Q: What does PBEsol give for Au3Ag2Sn in C2/m, #12 ((001) plane strained biaxially by +1.2%)?
A: The cell volume per atom is 18 A^3/atom.

Task: estimate the PBEsol result for TaTi2PdSi4 in Pmmm, #47 (under 5 GPa).
Answer: cell volume per atom 14 A^3/atom

Q: What does PBE give for ordered Mg0.5Zn0.5O in P4/mmm, #123 (-2.4% [110] uniaxial strain)?
A: The cell volume per atom is 10 A^3/atom.

Q: What does PBEsol give for La2Au2GeIn in P3m1, #156 (+3% [1-100] uniaxial strain)?
A: The cell volume per atom is 24 A^3/atom.

Task: estimate the r2SCAN result for InSc2AlN4 in P-4m2.
Answer: cell volume per atom 14 A^3/atom

Q: What does PBEsol give for ordered Ge0.75Si0.25 in R-3m, #166 ((0001) plane strained biaxially by +2%)?
A: The cell volume per atom is 23 A^3/atom.

Q: What does revPBE+D3(BJ) give for CuAu-ordered Ga0.5Al0.5N in P-4m2, #115?
A: The cell volume per atom is 11 A^3/atom.

Task: estimate the PET-OMAD-S (machine-learned potential) result for HfZrCN in R3m, #160.
Answer: cell volume per atom 12 A^3/atom

Q: What does PBE give for InGaAlSb3 in P3m1, #156 (+1.2% [11-20] uniaxial strain)?
A: The cell volume per atom is 33 A^3/atom.

Task: estimate the PET-OMat-S (machine-learned potential) result for CoNi2Al3 in P21/m, #11.
Answer: cell volume per atom 12 A^3/atom

Task: estimate the LDA result for Ga3Al2InN3P3 in P31m, #157 ((11-20) plane strained biaxially by -1.5%).
Answer: cell volume per atom 15 A^3/atom

Task: estimate the revPBE+D3(BJ) result for Cu3In5Sn3Sb in Amm2, #38 (+1.6% [010] uniaxial strain).
Answer: cell volume per atom 23 A^3/atom

Q: What does PBE give for Ba2SnRuO6 in C2/m, #12?
A: The cell volume per atom is 14 A^3/atom.

Measurements on Ta (P-421m) find a volume of 18.34 Å³/atom (diffraction).
Q: What does RPBE give for hcp Ta?
A: The cell volume per atom is 19 A^3/atom.

Task: estimate the PET-OMat-S (machine-learned potential) result for ScCd3Ag4 in Im-3m, #229.
Answer: cell volume per atom 20 A^3/atom

Q: What does PET-MAD-S 1.6 (machine-learned potential) give for Sr2HfRuO6 in P4/mbm, #127 ((001) plane strained biaxially by -2%)?
A: The cell volume per atom is 12 A^3/atom.